Computed values

[r²SCANh] SrMgSnSe4 (Fdd2): volume per atom = 29.2 Å³ per atom [expt.: volume = 28.47 Å³/atom (293 K, diffraction)]
[BLYP] δ-CsPbI3 (Pnma): volume per atom = 53.9 Å³ per atom [expt.: volume = 44.51 Å³/atom (295 K, diffraction)]
[vdW-DF3-opt2] skutterudite RhSb₃: volume per atom = 25.4 Å³ per atom [expt.: volume = 24.59 Å³/atom (diffraction)]
[PBE+D3] C40 CrSi₂ (P6₂22, no. 180): volume per atom = 11.5 Å³ per atom [expt.: volume = 12.02 Å³/atom (diffraction)]
[BEEF-vdW] A15 Mo₃Ga: volume per atom = 15.4 Å³ per atom [expt.: volume = 15.06 Å³/atom (65 K, diffraction)]
[LAK] BiCdO2Cl (P21/m): volume per atom = 19.9 Å³ per atom [expt.: volume = 18.65 Å³/atom (293 K, diffraction)]
[DFT (PBE)] tetragonal TlInTe₂: volume per atom = 34.7 Å³ per atom [expt.: volume = 32.38 Å³/atom (diffraction)]
[DFT-LDA] Cu2O(SO4) (C2/m): volume per atom = 11.3 Å³ per atom [expt.: volume = 11.94 Å³/atom (diffraction)]